Within LDA, NiBr₂ (Pa-3, no. 205) (remark: not the ground state; doubtful) is found to have a V/N of 18.1 Å3/atom. When NiBr2 (R-3m) is measured, the volume is 24.21 Å³/atom (diffraction).

Co₂P (I4/mmm, no. 139) was studied in r2SCAN, where its Voigt–Reuss–Hill shear modulus equals 122.0 GPa, its polycrystalline Young's modulus (Hill) equals 313.5 GPa, its isotropic Poisson ratio (VRH) equals 0.285, its longitudinal sound speed in the polycrystalline material equals 7.393 km/s, its polycrystalline transverse sound velocity equals 4.053 km/s and its Debye temperature from elastic constants equals 603.2 K.

Within r2SCAN, CoAuAg₄Sn₆ (P-3m1, no. 164) is found to have a formation energy per atom of 0.07 eV/atom.

LuInO₃ (R3c, no. 161) was studied in HSE06, where its crystal density equals 8.477 g/cm³, its average nearest-neighbor distance ⟨dNN⟩ equals 2.140 Å, its unit-cell parameter a equals 5.570 Å, its unit-cell parameter c equals 14.78 Å and its average In-site bond length (6 nearest neighbors) equals 2.199 Å. In experiments on LuInO3 (P63cm), the density is 8.3 g/cm³.

Cu₂TiF₆ (P-31m, no. 162) was studied in PBEsol (remark: without LO-TO splitting), where its top zone-centre optical mode equals 504 1/cm.

Within LDA, HfTiO₄ (Pm, no. 6) (on the lattice of HfZrO4) is found to have a reciprocal of the direction-averaged inverse hole effective mass of 1.220 m_e.

Al8P3Sb5 (P3m1) (on the lattice of Ga8P3Sb5) was studied in BEEF-vdW (remark: doubtful: the gap is so narrow that the bands may be crossed or inverted), where its theoretical Eg (direct) equals 0.139 eV.

Within PBEsol, CoCu₇ (P-6m2, no. 187) is found to have a V/N of 11.2 Å3/atom.

Within HSE06+D3, HfZrSeO₅ (Pm, no. 6) (-1% uniaxial strain along [010]) is found to have a theoretical band gap of 1.85 eV.

Within HSE06, orthorhombic BaSi₂ (+1.5% biaxial strain in the (010) plane, other dimensions held) is found to have a theoretical Eg (direct) of 1.560 eV. Experiment gives BaSi2 (Pnma) a smallest direct gap of 1.39 eV (film, 500 nm, 295 K, direct absorption edge from photocurrent spectrum).

NaLi₂LaBi₂ (P-3m1, no. 164) was studied in optB88-vdW, where its Voigt–Reuss–Hill shear modulus equals 28.11 GPa, its polycrystalline Young's modulus (Hill) equals 66.61 GPa, its C11 equals 77.99 GPa, its C12 equals 14.59 GPa and its C13 equals 17.37 GPa.

Within r2SCAN, SrCaIrAuIn₄ (P1, no. 1) is found to have a V/N of 24.0 Å3/atom.

TiPtCo₂ (P2₁/m, no. 11) was studied in PBEsol, where its V/N equals 12.6 Å3/atom.

UZr₂O₆ (C2/m, no. 12) was studied in r2SCAN, where its V/N equals 14.3 Å3/atom.

MgRh₄CoGa₂ (P4/mmm, no. 123) (+1.2% shear strain between [001] and [110]) was studied in HSE06, where its net spin moment equals 0.40 μ_B/atom.

Within OFR2, L12 Fe₃Pt (Pm-3m, no. 221) is found to have a density of electronic states g(E) within roughly 0.2 eV on either side of the Fermi level of 1.075 states/eV per atom, an average Fermi velocity of 3.097 10⁵ m/s, a spin polarisation in the vicinity of the Fermi level of -64.41 % and a largest on-site spin moment of 2.768 μB. In experiments on it, the ordered moment is 2.7 μB (for Fe).